Simulation summary

Mg<sub>5</sub>In(10-10) slab [P-62m], film 19.2 angstroms in thickness by DFT-PBE → surface energy 0.7 J/m²
strontium difluoride, (111)-oriented film, thickness of about 10 Å, with substitution of the outermost F by Cl by DFT-PBE → electron affinity 3.2 eV
cubic titanium(II) hydride by PW91 (remark: doubtful: it includes the strain energy of another functional's geometry) → formation energy -0.5 eV per atom [expt.: formation enthalpy = -144.4 kJ/mol, or -0.4987 eV/atom (powder, experimental value quoted from a compilation)]
InAl<sub>3</sub>O<sub>6</sub> [R3], Ge replacing Al (site 1 of 3), 1-in-12 replacement by PET-OMAD-S (machine-learned potential) → substitution energy 4.6 eV
Ge<sub>4</sub>TeSe<sub>3</sub>, free-standing 2D crystal by revPBE (remark: doubtful: it includes the strain energy of another functional's geometry) → formation energy -0.2 eV per atom
MnCoBi2Sb2 [Pm] by SevenNet-l3i5 (machine-learned potential) (remark: doubtful: the cell and its end members may not have kept one structure) → energy of mixing from MnCoSb4 and MnCoBi4 in the P2/m structure 5.472 meV/atom
iron diarsenide(010) slab [Pnnm], film 11.7 angstroms in thickness by DFT (LDA) → work function 5.2 eV
Ga<sub>3</sub>AsN<sub>2</sub> [Cmc2<sub>1</sub>], neutral native Ga interstitial, 36-atom host supercell by DFT-r2SCAN → largest shift of a host atom 0.640 Å